Simulation summary

Crystal; Space group; System; expt.; Method; Remark; Result
Y3Zr2N4; #164; point defect Sn_Zr, 1-in-8 replacement; -; r2SCAN+rVV10; -; electronic density of states near the Fermi level (within about 0.4 eV) 0.391 states/eV per atom
Cr3As; Pm-3n; neutral C interstitial, 32-atom cell; -; LDA; -; electronic density of states near the Fermi level (within about 0.4 eV) 0.937 states/eV per atom
Na3LaCl6; #148; (11-20) surface, 14.0 Å thin film; -; HSE06; -; surface energy 0.26 J/m2
NbVO5; #62; point defect Ta_V, 1-in-4 replacement; -; DD-RSH-CAM; -; "calculated maximum gap around the Fermi energy 4.498 eV; calculated E_gap (HOMO-LUMO) 4.498 eV"
HfTi3O8; #71; -; -; r2SCAN; -; ΔEf -3.41 eV per atom
GaAlBi2; #122; (110) surface, 6.7 Å thin film; -; LDA; doubtful: it includes the strain energy of another functional's geometry; surface energy 0.56 J/m2
AlB2-type CrB2; P6/mmm; -; ordered moment 0.5 μB (hexagonal C32 (AlB2-type), single crystal, for Cr, neutron scattering); rMGGAC; -; "electronic density of states near the Fermi level (within about 0.4 eV) 0.334 states/eV per atom; spin polarization near EF 56.42 %; highest spin magnetic moment among all atomic sites 2.247 Bohr magnetons"
Ba3CaSr4Cd8; #160; -; -; r2SCAN; -; "electronic density of states near the Fermi level (within about 0.4 eV) 0.845 states/eV per atom; mixing energy relative to BaSrCd2 and CaSrCd2 in the R3m structure 3.347 meV/atom"